Relaxed structures from a DFT study of interstitial Au in RuSi (P213)

They can include metastable forms and reference structures, such as a clean host or a free molecule. Learned potentials proposed many of the starting structures, and made any amorphous part.

A periodic cell (AuRu36Si36, charge +1), relaxed in r2SCAN with forces of up to 0.11 eV/Å left:
73
Lattice="0 -4.7051 -9.4102 -9.4102 0 4.7051 -4.7051 9.4102 0" pbc="T T T"
Ru -5.258 2.865 -7.628
Si -2.849 -2.808 -7.45
Si -5.029 -4.397 -6.745
Si -5.16 0.38 -6.664
Si -5.142 5.084 -6.671
Ru -7.555 -0.497 -6.603
Ru -2.939 -0.561 -6.464
Ru -7.564 4.133 -6.537
Ru -6.273 -3.115 -5.422
Ru -11.211 1.835 -5.263
Ru -6.448 1.891 -5.276
Ru -1.795 -2.938 -5.246
Si -4.234 -2.001 -5.108
Si -8.998 2.84 -5.11
Si -4.266 2.769 -5.071
Si -1.921 -0.442 -4.277
Si -11.338 4.232 -4.34
Si -6.584 4.26 -4.294
Ru -8.859 -4.282 -4.191
Au -7.904 -1.731 -4.216
Si -6.403 -0.067 -4.17
Si -11.406 -0.282 -4.126
Ru -4.122 0.533 -4.137
Ru -8.929 0.688 -4.143
Ru -8.776 5.193 -4.145
Ru -4.145 5.235 -4.12
Ru -5.267 -1.91 -2.92
Ru -10.001 2.921 -2.889
Ru -5.239 2.867 -2.859
Ru -5.261 7.586 -2.921
Ru -10.13 -1.856 -2.848
Si -2.788 1.931 -2.791
Si -7.461 6.59 -2.773
Si -12.198 1.926 -2.745
Si -7.468 1.938 -2.731
Si -7.475 -3.078 -2.484
Si -5.126 0.334 -1.902
Si -9.823 0.375 -1.903
Si -9.778 5.099 -1.93
Si -5.071 5.079 -1.914
Ru -2.924 -0.631 -1.824
Ru -12.323 4.097 -1.757
Ru -7.578 4.113 -1.788
Ru -7.578 -0.556 -1.734
Ru -2.809 4.158 -1.744
Ru -1.879 1.661 -0.621
Ru -11.209 1.757 -0.553
Ru -6.474 6.463 -0.582
Ru -6.492 1.768 -0.541
Si -8.985 2.74 -0.456
Si -4.272 2.73 -0.455
Ru -11.175 6.443 -0.47
Si -9.008 -1.966 -0.416
Si -8.976 7.43 -0.441
Si -4.29 7.482 -0.432
Si -6.641 -0.429 0.444
Si -11.36 4.254 0.441
Si -6.614 4.267 0.414
Si -6.624 8.911 0.381
Ru -4.137 0.496 0.504
Ru -8.816 5.249 0.515
Ru -8.85 0.556 0.56
Ru -4.15 5.262 0.554
Ru -9.961 2.892 1.733
Ru -5.219 2.87 1.736
Ru -9.931 7.568 1.778
Si -7.456 1.939 1.928
Si -12.168 6.611 1.931
Si -7.43 6.609 1.912
Si -9.794 5.257 2.668
Si -9.788 0.373 2.779
Ru -12.301 8.801 2.847
Si -9.744 3.274 3.996

A periodic cell (AuRu36Si36, charge -1), relaxed in r2SCAN with forces of up to 0.12 eV/Å left:
73
Lattice="0 -4.7051 -9.4102 -9.4102 0 4.7051 -4.7051 9.4102 0" pbc="T T T"
Ru -5.248 2.873 -7.639
Si -2.847 -2.815 -7.456
Si -5.03 -4.405 -6.753
Si -5.173 0.378 -6.666
Si -5.154 5.103 -6.694
Ru -7.503 -0.523 -6.617
Ru -2.945 -0.561 -6.464
Ru -7.573 4.128 -6.549
Ru -6.263 -3.123 -5.432
Ru -11.22 1.843 -5.268
Ru -6.435 1.916 -5.266
Ru -1.811 -2.943 -5.236
Si -4.232 -2.006 -5.104
Si -8.995 2.84 -5.106
Si -4.26 2.776 -5.068
Si -1.92 -0.439 -4.285
Si -11.337 4.234 -4.345
Si -6.587 4.251 -4.306
Ru -8.846 -4.281 -4.21
Au -7.88 -1.721 -4.203
Si -6.399 -0.043 -4.166
Ru -8.957 0.686 -4.159
Si -11.39 -0.275 -4.134
Ru -4.118 0.535 -4.134
Ru -8.774 5.183 -4.133
Ru -4.159 5.244 -4.125
Ru -10.132 -1.869 -2.851
Ru -5.265 -1.904 -2.922
Ru -10.006 2.928 -2.885
Ru -5.235 2.87 -2.854
Ru -5.258 7.596 -2.925
Si -2.795 1.942 -2.792
Si -7.453 6.59 -2.774
Si -12.21 1.94 -2.749
Si -7.466 1.927 -2.738
Si -7.511 -3.06 -2.453
Si -5.129 0.328 -1.898
Si -9.83 0.374 -1.917
Si -9.773 5.109 -1.92
Si -5.079 5.081 -1.917
Ru -2.924 -0.638 -1.823
Ru -12.332 4.11 -1.751
Ru -7.577 4.105 -1.785
Ru -7.578 -0.523 -1.739
Ru -2.832 4.165 -1.739
Ru -1.904 1.661 -0.624
Ru -11.213 1.76 -0.565
Ru -6.47 6.459 -0.58
Ru -6.488 1.77 -0.538
Si -4.268 2.713 -0.458
Ru -11.183 6.435 -0.455
Si -9.02 -1.952 -0.426
Si -8.994 2.746 -0.446
Si -8.98 7.42 -0.444
Si -4.283 7.481 -0.437
Si -6.648 -0.432 0.441
Si -11.374 4.258 0.45
Si -6.601 4.256 0.415
Si -6.63 8.91 0.381
Ru -4.148 0.473 0.499
Ru -8.806 5.247 0.519
Ru -8.854 0.563 0.566
Ru -4.146 5.259 0.56
Ru -9.986 2.907 1.741
Ru -5.194 2.855 1.73
Ru -9.936 7.558 1.781
Si -7.439 1.931 1.919
Si -12.172 6.608 1.934
Si -7.414 6.595 1.918
Si -9.753 5.245 2.705
Si -9.781 0.381 2.794
Ru -12.298 8.803 2.835
Si -9.727 3.234 4.012

A periodic cell (AuRu36Si36, atomic moments summing to 1 μB), relaxed in r2SCAN with forces of up to 0.11 eV/Å left:
73
Lattice="0 -4.7051 -9.4102 -9.4102 0 4.7051 -4.7051 9.4102 0" pbc="T T T"
Ru -5.246 2.891 -7.662
Si -2.829 -2.787 -7.46
Si -5.013 -4.398 -6.746
Si -5.14 0.383 -6.664
Si -5.17 5.091 -6.695
Ru -7.559 -0.523 -6.6
Ru -7.556 4.137 -6.551
Ru -2.917 -0.556 -6.473
Ru -6.29 -3.132 -5.458
Si -9.511 -1.64 -5.389
Ru -11.216 1.824 -5.276
Ru -6.43 1.893 -5.32
Ru -1.809 -2.931 -5.25
Si -4.255 -1.979 -5.11
Si -9.006 2.838 -5.136
Si -4.257 2.785 -5.093
Si -1.905 -0.427 -4.293
Si -11.346 4.24 -4.344
Si -6.593 4.268 -4.312
Ru -8.851 -4.212 -4.231
Si -11.357 -0.343 -4.23
Ru -8.919 0.691 -4.178
Ru -8.783 5.2 -4.157
Ru -4.163 5.257 -4.159
Au -7.705 -1.665 -4.102
Ru -4.095 0.549 -4.144
Si -6.376 0.108 -3.969
Ru -10.088 -1.867 -2.858
Ru -5.203 -1.883 -2.888
Ru -9.995 2.929 -2.902
Ru -5.269 2.865 -2.884
Ru -5.262 7.593 -2.926
Si -12.185 1.924 -2.769
Si -2.794 1.958 -2.8
Si -7.47 6.611 -2.778
Si -7.52 1.965 -2.693
Si -7.67 -3.031 -2.351
Si -9.819 0.384 -1.934
Si -9.793 5.128 -1.949
Si -5.099 5.089 -1.949
Ru -2.894 -0.604 -1.81
Si -5.081 0.365 -1.849
Ru -12.32 4.112 -1.784
Ru -7.59 4.139 -1.795
Ru -2.872 4.174 -1.786
Ru -7.529 -0.476 -1.69
Ru -1.893 1.724 -0.627
Ru -11.197 1.777 -0.573
Ru -6.468 6.469 -0.585
Ru -6.482 1.817 -0.515
Ru -11.168 6.439 -0.461
Si -8.967 7.424 -0.45
Si -9.035 -1.912 -0.417
Si -8.99 2.769 -0.44
Si -4.268 2.756 -0.444
Si -4.278 7.472 -0.449
Si -11.374 4.263 0.434
Si -6.607 4.277 0.418
Si -6.612 8.952 0.374
Si -6.623 -0.398 0.476
Ru -4.128 0.507 0.51
Ru -8.812 5.25 0.528
Ru -8.854 0.575 0.566
Ru -4.128 5.26 0.551
Ru -9.98 2.911 1.74
Ru -5.196 2.889 1.75
Ru -9.926 7.565 1.779
Si -7.434 1.947 1.903
Si -12.168 6.61 1.92
Si -7.425 6.613 1.894
Si -9.789 5.197 2.722
Si -9.799 0.382 2.777
Ru -12.304 8.798 2.842

A periodic cell (AuRu36Si36, charge +2, atomic moments summing to 1 μB), relaxed in r2SCAN with forces of up to 0.11 eV/Å left:
73
Lattice="0 -4.7051 -9.4102 -9.4102 0 4.7051 -4.7051 9.4102 0" pbc="T T T"
Ru -5.251 2.873 -7.627
Si -2.847 -2.812 -7.445
Si -5.032 -4.393 -6.746
Si -5.152 0.385 -6.667
Si -5.14 5.082 -6.655
Ru -7.561 -0.502 -6.598
Ru -2.934 -0.566 -6.468
Ru -7.564 4.134 -6.534
Ru -6.273 -3.111 -5.419
Ru -11.215 1.829 -5.265
Ru -6.445 1.88 -5.285
Ru -1.8 -2.939 -5.237
Si -4.233 -1.997 -5.101
Si -9.002 2.845 -5.118
Si -4.258 2.765 -5.073
Si -1.918 -0.446 -4.278
Si -11.335 4.229 -4.337
Si -6.59 4.259 -4.288
Ru -8.858 -4.274 -4.194
Au -7.909 -1.72 -4.208
Si -6.396 -0.068 -4.164
Ru -8.929 0.692 -4.167
Si -11.405 -0.293 -4.126
Ru -4.117 0.53 -4.141
Ru -8.784 5.193 -4.144
Ru -4.143 5.233 -4.113
Ru -5.268 -1.907 -2.916
Ru -9.997 2.913 -2.888
Ru -5.237 2.871 -2.868
Ru -5.261 7.582 -2.918
Ru -10.114 -1.879 -2.838
Si -2.785 1.925 -2.791
Si -7.467 6.588 -2.768
Si -12.194 1.922 -2.745
Si -7.471 1.935 -2.732
Si -7.48 -3.069 -2.475
Si -5.12 0.338 -1.903
Si -9.823 0.371 -1.907
Si -9.78 5.095 -1.926
Si -5.078 5.08 -1.914
Ru -2.921 -0.627 -1.824
Ru -12.322 4.099 -1.76
Ru -7.576 4.114 -1.787
Ru -7.579 -0.554 -1.732
Ru -2.822 4.147 -1.744
Ru -1.869 1.665 -0.619
Ru -11.208 1.755 -0.555
Ru -6.474 6.466 -0.576
Ru -6.493 1.766 -0.545
Si -8.985 2.74 -0.459
Si -4.276 2.73 -0.454
Ru -11.177 6.44 -0.467
Si -9.01 -1.964 -0.412
Si -8.978 7.432 -0.443
Si -4.292 7.485 -0.444
Si -6.642 -0.43 0.445
Si -11.363 4.25 0.44
Si -6.615 4.268 0.418
Si -6.625 8.91 0.383
Ru -4.133 0.502 0.504
Ru -8.817 5.25 0.515
Ru -8.849 0.555 0.559
Ru -4.149 5.269 0.554
Ru -9.962 2.892 1.73
Ru -5.22 2.878 1.736
Ru -9.931 7.573 1.778
Si -7.452 1.938 1.925
Si -12.17 6.617 1.931
Si -7.431 6.614 1.906
Si -9.808 5.258 2.656
Si -9.796 0.369 2.77
Ru -12.303 8.806 2.851
Si -9.74 3.281 3.988

A periodic cell (AuRu36Si36, charge +1), relaxed in r2SCAN with forces of up to 0.12 eV/Å left:
73
Lattice="0 -4.7051 -9.4102 -9.4102 0 4.7051 -4.7051 9.4102 0" pbc="T T T"
Ru -5.172 2.924 -7.725
Si -2.74 -2.723 -7.501
Si -2.733 1.729 -7.267
Si -5.099 0.443 -6.682
Si -5.104 5.141 -6.671
Si -5.098 -4.241 -6.59
Ru -7.572 -0.414 -6.588
Ru -7.544 4.181 -6.555
Ru -2.905 -0.553 -6.483
Ru -6.57 -2.649 -5.514
Ru -1.697 -2.877 -5.324
Ru -11.151 1.755 -5.287
Ru -6.439 1.84 -5.319
Si -8.979 -1.813 -5.164
Si -4.295 -1.943 -5.125
Si -4.269 2.744 -5.081
Si -8.983 2.838 -5.11
Si -6.455 4.293 -4.382
Si -11.315 -0.408 -4.337
Si -6.584 -0.38 -4.335
Si -1.936 -0.424 -4.284
Ru -8.93 -4.021 -4.182
Ru -8.774 0.604 -4.189
Ru -8.539 5.268 -4.202
Ru -4.13 0.551 -4.132
Si -12.283 3.436 -4.07
Ru -4.13 5.295 -4.127
Au -10.961 5.158 -3.689
Ru -5.217 -1.772 -2.865
Ru -9.962 -1.697 -2.921
Ru -5.239 2.891 -2.91
Ru -5.253 7.623 -2.936
Si -7.453 1.97 -2.773
Si -2.742 1.959 -2.775
Ru -9.913 2.811 -2.839
Si -7.463 6.722 -2.77
Si -7.612 -2.573 -2.714
Si -5.124 5.079 -1.954
Si -5.094 0.43 -1.927
Si -9.76 0.478 -1.939
Ru -7.575 -0.468 -1.785
Ru -2.872 -0.5 -1.773
Ru -7.552 4.149 -1.757
Ru -2.879 4.168 -1.826
Si -9.637 5.147 -1.771
Ru -12.352 4.108 -1.675
Si -4.446 7.308 -0.714
Ru -6.457 1.813 -0.559
Ru -1.789 1.866 -0.569
Ru -6.552 6.497 -0.586
Ru -11.179 1.767 -0.474
Ru -11.229 6.529 -0.544
Si -8.954 -1.885 -0.41
Si -8.968 2.754 -0.435
Si -4.246 2.783 -0.44
Si -9.014 7.54 -0.419
Si -6.618 -0.369 0.441
Si -6.635 4.326 0.42
Si -6.609 9.069 0.418
Si -11.323 4.33 0.466
Ru -8.86 5.322 0.545
Ru -4.097 5.273 0.51
Ru -8.822 0.571 0.569
Ru -4.123 0.587 0.574
Ru -5.227 2.985 1.719
Si -7.463 2.049 1.788
Ru -9.925 2.933 1.781
Ru -9.953 7.665 1.808
Si -12.136 6.665 1.917
Si -7.426 6.702 1.878
Si -9.785 5.142 2.735
Si -9.803 0.453 2.769
Ru -12.326 8.838 2.955

A periodic cell (AuRu36Si36, atomic moments summing to 1 μB), relaxed in r2SCAN with forces of up to 0.13 eV/Å left:
73
Lattice="0 -4.7051 -9.4102 -9.4102 0 4.7051 -4.7051 9.4102 0" pbc="T T T"
Ru -5.253 2.869 -7.632
Si -2.849 -2.812 -7.452
Si -5.028 -4.399 -6.747
Si -5.166 0.379 -6.667
Si -5.148 5.094 -6.681
Ru -7.54 -0.508 -6.608
Ru -2.944 -0.561 -6.464
Ru -7.567 4.131 -6.542
Ru -6.268 -3.118 -5.425
Ru -11.214 1.838 -5.265
Ru -6.442 1.898 -5.275
Ru -1.804 -2.942 -5.239
Si -4.234 -2.002 -5.105
Si -8.997 2.841 -5.109
Si -4.263 2.771 -5.069
Si -1.922 -0.443 -4.281
Si -11.337 4.232 -4.343
Si -6.586 4.254 -4.299
Ru -8.852 -4.286 -4.195
Au -7.901 -1.728 -4.211
Si -6.406 -0.061 -4.169
Si -11.399 -0.278 -4.127
Ru -4.121 0.532 -4.135
Ru -8.937 0.692 -4.149
Ru -8.776 5.19 -4.14
Ru -4.151 5.239 -4.122
Ru -5.268 -1.908 -2.92
Ru -10.002 2.925 -2.887
Ru -5.237 2.867 -2.856
Ru -5.259 7.593 -2.922
Ru -10.134 -1.862 -2.849
Si -2.791 1.932 -2.791
Si -7.456 6.591 -2.773
Si -12.204 1.933 -2.748
Si -7.465 1.932 -2.733
Si -7.485 -3.069 -2.472
Si -5.128 0.331 -1.9
Si -9.823 0.373 -1.911
Si -9.774 5.102 -1.925
Si -5.074 5.079 -1.915
Ru -2.924 -0.634 -1.823
Ru -12.326 4.103 -1.754
Ru -7.576 4.11 -1.788
Ru -7.573 -0.546 -1.732
Ru -2.814 4.161 -1.742
Ru -1.889 1.661 -0.624
Ru -11.209 1.756 -0.559
Ru -6.472 6.462 -0.581
Ru -6.489 1.77 -0.539
Si -8.987 2.74 -0.456
Si -4.27 2.725 -0.455
Ru -11.177 6.437 -0.463
Si -9.017 -1.96 -0.422
Si -8.977 7.426 -0.442
Si -4.287 7.481 -0.434
Si -6.643 -0.43 0.444
Si -11.367 4.255 0.446
Si -6.608 4.262 0.413
Si -6.627 8.912 0.383
Ru -4.142 0.488 0.502
Ru -8.811 5.249 0.516
Ru -8.852 0.559 0.561
Ru -4.148 5.26 0.555
Ru -9.969 2.896 1.733
Ru -5.211 2.865 1.735
Ru -9.933 7.565 1.78
Si -7.449 1.935 1.927
Si -12.171 6.611 1.933
Si -7.423 6.604 1.912
Si -9.779 5.255 2.68
Si -9.783 0.376 2.787
Ru -12.299 8.803 2.841
Si -9.743 3.265 3.999

A periodic cell (AuRu36Si36, atomic moments summing to 1 μB), relaxed in r2SCAN with forces of up to 0.18 eV/Å left:
73
Lattice="0 -4.7051 -9.4102 -9.4102 0 4.7051 -4.7051 9.4102 0" pbc="T T T"
Ru -5.333 2.92 -7.648
Si -2.78 -2.818 -7.417
Si -5.526 0.166 -6.781
Si -5.106 5.165 -6.665
Si -5.1 -4.278 -6.602
Ru -7.725 -0.636 -6.52
Ru -2.953 -0.617 -6.472
Ru -7.596 4.188 -6.44
Si -3.914 1.51 -6.155
Ru -6.619 1.656 -5.298
Ru -11.166 1.833 -5.261
Ru -6.496 -2.882 -5.237
Ru -1.768 -2.898 -5.187
Si -9.056 -1.944 -5.078
Si -4.294 -1.929 -5.052
Si -8.926 2.718 -5.147
Au -4.595 3.311 -5.042
Si -6.697 -0.481 -4.265
Si -11.354 -0.41 -4.254
Si -11.293 4.375 -4.271
Ru -8.868 -4.116 -4.158
Si -1.936 -0.418 -4.248
Si -6.68 4.323 -4.154
Ru -8.882 0.492 -4.142
Ru -4.118 0.5 -4.062
Ru -8.839 5.309 -4.112
Ru -4.12 5.501 -3.975
Si -11.953 2.135 -3.084
Ru -9.823 2.91 -2.966
Ru -10.012 -1.816 -2.864
Ru -5.275 -1.781 -2.863
Ru -5.291 7.694 -2.829
Si -7.455 -2.784 -2.728
Si -7.494 1.917 -2.748
Si -2.848 1.977 -2.735
Ru -5.309 2.872 -2.663
Si -7.473 6.671 -2.717
Si -9.812 0.382 -1.936
Si -5.133 0.417 -1.86
Ru -12.098 4.247 -1.939
Si -9.832 5.163 -1.919
Ru -7.63 -0.564 -1.781
Ru -7.631 4.173 -1.756
Si -5.103 5.123 -1.833
Ru -2.924 -0.559 -1.728
Ru -2.875 4.195 -1.726
Ru -11.162 1.772 -0.648
Ru -6.57 1.759 -0.499
Ru -1.824 1.816 -0.543
Ru -6.511 6.486 -0.522
Ru -11.183 6.56 -0.498
Si -4.306 2.749 -0.418
Si -8.987 2.772 -0.403
Si -8.99 7.477 -0.376
Si -4.333 7.518 -0.417
Si -9.021 -1.839 -0.349
Si -6.665 -0.433 0.441
Si -6.697 4.249 0.402
Si -11.413 4.33 0.402
Si -6.655 9.047 0.431
Ru -8.888 0.549 0.579
Ru -4.155 0.559 0.583
Ru -8.878 5.264 0.584
Ru -4.15 5.291 0.633
Ru -10.058 2.879 1.746
Ru -5.304 2.82 1.77
Ru -9.936 7.636 1.832
Si -7.541 6.697 1.923
Si -7.516 1.882 1.958
Si -12.113 6.73 1.991
Si -9.892 5.075 2.748
Si -9.837 0.458 2.807
Ru -12.3 8.888 2.946

A periodic cell (AuRu36Si36, charge -1), relaxed in r2SCAN with forces of up to 0.14 eV/Å left:
73
Lattice="0 -4.7051 -9.4102 -9.4102 0 4.7051 -4.7051 9.4102 0" pbc="T T T"
Si -2.688 -2.745 -7.646
Ru -5.312 2.92 -7.581
Si -5.328 0.63 -7.015
Si -5.32 -4.351 -6.828
Ru -2.767 -0.514 -6.564
Si -5.108 5.113 -6.628
Ru -7.651 -0.489 -6.495
Ru -7.704 4.202 -6.49
Si -4.007 -2.769 -5.664
Au -5.161 -0.891 -5.352
Ru -1.744 -2.958 -5.262
Ru -6.567 -3.098 -5.176
Ru -11.183 1.832 -5.243
Ru -6.517 1.837 -5.153
Si -8.94 -1.982 -5.108
Si -9.001 2.803 -5.044
Si -4.307 2.833 -5.045
Si -1.973 -0.412 -4.279
Si -6.638 4.242 -4.26
Si -11.324 -0.362 -4.24
Si -11.397 4.184 -4.249
Ru -8.897 -4.215 -4.139
Ru -8.947 0.594 -4.08
Ru -4.131 5.246 -4.105
Si -6.915 -0.396 -4.007
Ru -8.82 5.146 -4.003
Ru -4.043 0.779 -3.939
Ru -9.926 -1.847 -2.928
Ru -5.295 7.582 -2.919
Si -7.465 -2.812 -2.776
Ru -5.264 -1.815 -2.781
Ru -9.991 2.89 -2.831
Ru -5.27 2.976 -2.823
Si -12.175 1.886 -2.711
Si -7.488 1.968 -2.741
Si -2.666 2.023 -2.696
Si -7.522 6.657 -2.739
Si -9.881 0.388 -1.885
Si -5.092 0.392 -1.871
Si -5.108 5.151 -1.896
Ru -2.847 -0.553 -1.775
Ru -12.341 4.12 -1.777
Ru -2.857 4.177 -1.755
Si -9.828 5.09 -1.838
Ru -7.662 -0.576 -1.743
Ru -7.612 4.127 -1.707
Ru -6.523 1.732 -0.57
Ru -11.179 1.818 -0.495
Ru -1.759 1.803 -0.55
Si -4.292 2.735 -0.496
Ru -11.243 6.476 -0.538
Ru -6.535 6.497 -0.542
Si -8.989 -1.963 -0.377
Si -8.981 2.742 -0.381
Si -9.004 7.458 -0.444
Si -4.343 7.504 -0.424
Si -6.679 -0.453 0.416
Si -11.343 4.276 0.43
Si -6.628 8.993 0.413
Ru -4.13 0.5 0.487
Si -6.677 4.274 0.456
Ru -4.139 5.329 0.469
Ru -8.861 0.552 0.599
Ru -8.872 5.276 0.572
Ru -5.221 2.774 1.645
Ru -9.924 2.93 1.822
Ru -9.989 7.577 1.775
Si -7.48 1.95 1.967
Si -12.18 6.619 1.958
Si -7.554 6.678 2.006
Si -9.843 0.377 2.775
Si -9.836 5.143 2.792
Ru -12.351 8.815 2.895

A periodic cell (AuRu36Si36, charge +1), relaxed in r2SCAN with forces of up to 0.11 eV/Å left:
73
Lattice="0 -4.7051 -9.4102 -9.4102 0 4.7051 -4.7051 9.4102 0" pbc="T T T"
Ru -5.245 2.87 -7.552
Ru -5.248 -1.761 -7.507
Si -2.709 -2.759 -7.403
Si -5.054 0.425 -6.583
Si -5.101 5.076 -6.606
Si -5.117 -4.4 -6.464
Ru -7.65 -0.568 -6.538
Ru -2.829 -0.567 -6.475
Ru -7.577 4.052 -6.388
Ru -6.549 -2.966 -5.227
Ru -1.747 -2.94 -5.237
Si -9.045 -2.005 -5.152
Ru -6.492 1.675 -5.167
Ru -11.199 1.779 -5.234
Si -4.279 -1.948 -5.105
Si -9 2.723 -5.096
Si -4.271 2.781 -5.121
Si -6.909 -0.764 -4.42
Si -1.808 -0.453 -4.274
Si -11.315 -0.436 -4.275
Si -11.373 4.258 -4.256
Si -6.634 4.309 -4.265
Ru -3.997 0.554 -4.232
Ru -4.065 5.23 -4.154
Ru -8.862 -4.186 -4.117
Ru -8.888 0.536 -4.125
Ru -8.849 5.273 -4.134
Si -5.99 0.644 -2.987
Ru -9.942 -1.838 -2.905
Ru -5.293 -1.754 -2.939
Si -2.639 1.987 -2.87
Ru -9.976 2.915 -2.898
Ru -5.298 3.002 -2.932
Ru -5.129 7.508 -2.887
Si -7.358 6.522 -2.774
Si -7.491 -2.784 -2.737
Si -12.156 1.929 -2.732
Si -7.708 2.108 -2.671
Ru -2.639 -0.782 -1.868
Si -9.847 0.37 -1.914
Si -5.057 5.141 -1.919
Si -9.821 5.156 -1.934
Ru -7.659 -0.536 -1.762
Ru -12.283 4.146 -1.783
Ru -2.901 4.133 -1.776
Ru -7.628 4.216 -1.765
Au -4.35 0.923 -1.541
Ru -11.129 1.81 -0.563
Ru -11.177 6.531 -0.568
Ru -1.793 1.763 -0.518
Ru -6.409 6.426 -0.5
Si -8.96 -1.985 -0.389
Ru -6.593 1.87 -0.446
Si -8.954 7.534 -0.406
Si -4.249 7.451 -0.358
Si -8.954 2.789 -0.344
Si -4.273 2.89 -0.203
Si -6.6 -0.404 0.426
Si -11.277 4.306 0.396
Si -6.644 8.93 0.435
Si -6.653 4.272 0.472
Ru -8.84 0.525 0.609
Ru -4.096 5.248 0.621
Ru -8.85 5.299 0.555
Ru -4.111 0.526 0.881
Ru -9.937 2.902 1.816
Ru -9.954 7.574 1.826
Si -7.448 1.913 1.937
Si -12.147 6.623 1.957
Si -7.442 6.59 1.979
Si -9.807 0.346 2.802
Si -9.849 5.125 2.759
Ru -12.293 8.828 2.949

A periodic cell (AuRu36Si36, charge +1, atomic moments summing to 2 μB), relaxed in r2SCAN with forces of up to 0.14 eV/Å left:
73
Lattice="0 -4.7051 -9.4102 -9.4102 0 4.7051 -4.7051 9.4102 0" pbc="T T T"
Ru -5.244 2.878 -7.631
Si -2.845 -2.817 -7.446
Si -5.034 -4.392 -6.748
Si -5.157 0.383 -6.669
Si -5.146 5.091 -6.661
Ru -7.546 -0.513 -6.601
Ru -2.936 -0.567 -6.471
Ru -7.568 4.132 -6.538
Ru -6.271 -3.109 -5.418
Ru -11.22 1.834 -5.269
Ru -6.438 1.888 -5.285
Ru -1.81 -2.944 -5.229
Si -4.231 -1.999 -5.097
Si -9.003 2.847 -5.117
Si -4.255 2.765 -5.072
Si -1.917 -0.447 -4.283
Si -11.335 4.23 -4.34
Si -6.592 4.252 -4.293
Ru -8.853 -4.275 -4.198
Au -7.904 -1.718 -4.205
Si -6.397 -0.061 -4.165
Ru -8.94 0.694 -4.179
Si -11.397 -0.288 -4.129
Ru -4.116 0.529 -4.139
Ru -8.783 5.189 -4.137
Ru -4.149 5.235 -4.113
Ru -5.27 -1.904 -2.915
Ru -9.999 2.916 -2.887
Ru -5.235 2.872 -2.867
Ru -5.257 7.589 -2.92
Ru -10.116 -1.889 -2.839
Si -2.788 1.926 -2.791
Si -7.459 6.589 -2.769
Si -12.199 1.93 -2.748
Si -7.469 1.926 -2.735
Si -7.492 -3.062 -2.463
Si -5.122 0.336 -1.9
Si -9.822 0.369 -1.915
Si -9.776 5.098 -1.92
Si -5.082 5.08 -1.915
Ru -2.921 -0.631 -1.823
Ru -12.325 4.104 -1.759
Ru -7.573 4.111 -1.787
Ru -7.575 -0.544 -1.73
Ru -2.829 4.148 -1.743
Ru -1.877 1.665 -0.62
Ru -11.208 1.754 -0.56
Ru -6.473 6.464 -0.574
Ru -6.49 1.769 -0.542
Si -8.988 2.741 -0.458
Si -4.274 2.725 -0.454
Ru -11.179 6.435 -0.458
Si -9.018 -1.96 -0.418
Si -8.98 7.428 -0.445
Si -4.289 7.485 -0.447
Si -6.646 -0.43 0.446
Si -11.37 4.251 0.443
Si -6.611 4.263 0.418
Si -6.629 8.911 0.384
Ru -4.138 0.495 0.503
Ru -8.813 5.249 0.517
Ru -8.851 0.56 0.561
Ru -4.146 5.267 0.555
Ru -9.97 2.897 1.729
Ru -5.21 2.873 1.737
Ru -9.934 7.571 1.778
Si -7.443 1.934 1.923
Si -12.173 6.619 1.932
Si -7.422 6.61 1.905
Si -9.792 5.258 2.67
Si -9.792 0.372 2.777
Ru -12.301 8.809 2.846
Si -9.738 3.271 3.99

A periodic cell (AuRu36Si36, atomic moments summing to 1 μB), relaxed in r2SCAN with forces of up to 0.17 eV/Å left:
73
Lattice="0 -4.7051 -9.4102 -9.4102 0 4.7051 -4.7051 9.4102 0" pbc="T T T"
Si -2.654 -2.746 -7.662
Ru -5.295 2.936 -7.6
Si -5.345 0.641 -7.042
Si -5.29 -4.364 -6.824
Ru -2.742 -0.521 -6.582
Si -5.082 5.123 -6.648
Ru -7.631 -0.486 -6.509
Ru -7.678 4.21 -6.508
Si -3.976 -2.739 -5.691
Au -5.13 -0.867 -5.37
Ru -1.718 -2.95 -5.278
Ru -11.171 1.836 -5.26
Ru -6.542 -3.074 -5.233
Ru -6.502 1.846 -5.174
Si -8.931 -1.97 -5.13
Si -8.984 2.806 -5.071
Si -4.29 2.841 -5.066
Si -11.307 -0.358 -4.256
Si -1.956 -0.403 -4.296
Si -11.373 4.2 -4.276
Si -6.617 4.253 -4.275
Ru -8.861 -4.196 -4.16
Ru -8.917 0.6 -4.106
Ru -4.113 5.249 -4.127
Si -6.885 -0.382 -4.021
Ru -4.025 0.789 -3.954
Ru -8.798 5.165 -4.04
Ru -9.902 -1.836 -2.942
Ru -9.972 2.9 -2.86
Ru -5.281 7.587 -2.938
Si -7.455 -2.8 -2.783
Ru -5.25 -1.815 -2.806
Si -7.477 1.979 -2.756
Ru -5.256 2.982 -2.842
Si -7.502 6.664 -2.756
Si -12.156 1.892 -2.734
Si -2.651 2.033 -2.709
Si -9.86 0.398 -1.906
Si -5.079 0.399 -1.884
Si -9.814 5.102 -1.87
Si -5.095 5.159 -1.918
Ru -7.639 -0.565 -1.763
Ru -2.834 -0.545 -1.788
Ru -12.321 4.127 -1.8
Ru -2.846 4.184 -1.769
Ru -7.603 4.14 -1.732
Ru -6.513 1.742 -0.587
Ru -1.742 1.806 -0.564
Ru -11.225 6.482 -0.557
Ru -6.516 6.505 -0.559
Ru -11.164 1.827 -0.52
Si -4.29 2.753 -0.499
Si -8.991 7.466 -0.463
Si -8.964 -1.955 -0.392
Si -8.969 2.753 -0.403
Si -4.322 7.507 -0.436
Si -6.665 -0.441 0.403
Si -11.324 4.282 0.408
Si -6.669 4.28 0.421
Si -6.618 8.998 0.396
Ru -4.119 0.525 0.48
Ru -4.126 5.325 0.461
Ru -8.852 0.556 0.577
Ru -8.853 5.287 0.557
Ru -5.249 2.784 1.646
Ru -9.909 2.936 1.805
Ru -9.975 7.584 1.756
Si -7.492 1.953 1.944
Si -12.167 6.623 1.941
Si -7.541 6.694 1.985
Si -9.832 0.382 2.754
Si -9.823 5.149 2.771
Ru -12.337 8.819 2.881
